Computed values

rev-vdW-DF2 predicts that HfZrTaNbSe₈ [P2/m] (1 + 1 superlattice) has a heat of formation of -1.06 eV/atom.

PET-OMat-S (machine-learned potential) gives a sheet of gallium(II) sulfide (remark: doubtful: it includes the strain energy of another functional's geometry) a heat of formation of -0.65 eV/atom.

PET-MAD-S 1.6 (machine-learned potential) predicts that a sheet of GeBi₂SeTe₃ (remark: doubtful: it includes the strain energy of another functional's geometry) has a heat of formation of -0.17 eV/atom.

GGA-PBE predicts that cubic perovskite SrTaO₃ (remark: doubtful: it includes the strain energy of another functional's geometry) has a heat of formation of -2.83 eV/atom.

SCAN gives GaSbAl₂N₂As₂ [P3m1] (1 + 1 superlattice) (remark: doubtful: it includes the strain energy of another functional's geometry) a heat of formation of -0.11 eV/atom.

GGA-PBE predicts that In3Ga3P5As [Cm] (1 + 1 superlattice) (remark: doubtful: it includes the strain energy of another functional's geometry) has a heat of formation of -0.29 eV/atom.

r2SCAN meta-GGA gives MnP-type PdGe [Pnma] a heat of formation of -0.43 eV/atom.

GGA-PBEsol gives NaAgCl2 [P4/nmm] (4 + 4 superlattice) a heat of formation of -1.12 eV/atom.

r2SCAN meta-GGA predicts that Ga₃AlSb₄ [Amm2] has a heat of formation of -0.23 eV/atom.

GGA-PBEsol gives Sr6SnGeO2 [Pmma] (2 + 2 superlattice) a heat of formation of -1.52 eV/atom.

SevenNet-0 (machine-learned potential) gives AlFeCo₂ [P4/mmm] a heat of formation of -0.32 eV/atom. Experimentally, AlFeCo2 (alloy, Pm-3m) has a formation enthalpy of -90 kJ/mol (298 K, high-temperature direct synthesis calorimetry).

GGA-PBEsol gives ZrWN2 [P-6m2] (2 + 2 superlattice) a heat of formation of -0.93 eV/atom.

GGA-PBE gives HfTiZr2N4 [P-6m2] (2 + 2 superlattice) a heat of formation of -1.65 eV/atom.

MACE-MPA-0 (machine-learned potential) gives MgSO [R3m] a heat of formation of -1.39 eV/atom.

GGA-PBEsol gives Pd₂NiPtGe₄ [Pm] (1 + 1 superlattice) a heat of formation of -0.47 eV/atom.

GGA-PBE predicts that PdPtGeSi [P21] (2 + 2 superlattice) has a heat of formation of -0.53 eV/atom.

PET-OMAD-S (machine-learned potential) predicts that CuGaSeS [I212121] (3 + 3 superlattice) has a heat of formation of -0.53 eV/atom.

GGA-PBE gives a sheet of ZrSeTe (remark: doubtful: it includes the strain energy of another functional's geometry) a heat of formation of -1.02 eV/atom.

GGA-PBE predicts that Sc₂TaNbO₈ [Cmmm] (2 + 2 superlattice) has a heat of formation of -3.11 eV/atom.

GGA-PBEsol predicts that HfGeZr₂O₈ [P1] (2 + 2 superlattice) (remark: doubtful: it includes the strain energy of another functional's geometry) has a heat of formation of -3.09 eV/atom.

PET-OMat-S (machine-learned potential) predicts that a sheet of tungsten ditelluride (remark: doubtful: it includes the strain energy of another functional's geometry) has a heat of formation of -0.08 eV/atom.

PBEsol+D3 gives Al3Ga3P4As2 [Cm] (2 + 2 superlattice) a heat of formation of -0.43 eV/atom.

GGA-PBEsol predicts that NaAgSe [P4/mmm] (2 + 2 superlattice) has a heat of formation of -0.50 eV/atom.

GGA-PBEsol gives Cd₃ZnS₂TeSe [Pm] (2 + 2 superlattice) (remark: doubtful: it includes the strain energy of another functional's geometry) a heat of formation of -0.54 eV/atom.

DFT-LDA gives Ga2AlAs2Sb [Imm2] (remark: doubtful: it includes the strain energy of another functional's geometry) a heat of formation of -0.25 eV/atom.

PET-MAD-S 1.6 (machine-learned potential) predicts that PtPdTe2Se2 [P2] (2 + 2 superlattice) has a heat of formation of -0.38 eV/atom.

LAK predicts that CoPtAl₂ [P2₁] (remark: doubtful: it includes the strain energy of another functional's geometry) has a heat of formation of -0.72 eV/atom.

GGA-PBE predicts that TaNbCN [Pmm2] (3 + 3 superlattice) has a heat of formation of -0.71 eV/atom.

PBE+D3(BJ) predicts that SnGeSe₄ [P3̄m1] (2 + 2 superlattice) has a heat of formation of -0.24 eV/atom.

r²SCAN+D3(BJ) gives a sheet of Sb₂SeTe₂ (remark: doubtful: it includes the strain energy of another functional's geometry) a heat of formation of -0.09 eV/atom.

PET-OMat-S (machine-learned potential) gives Ni₂GeSi [Pmn2₁] a heat of formation of -0.38 eV/atom.

GGA-PBE gives YBiSc₂O₆ [P6̄m2] (2 + 2 superlattice) a heat of formation of -2.93 eV/atom.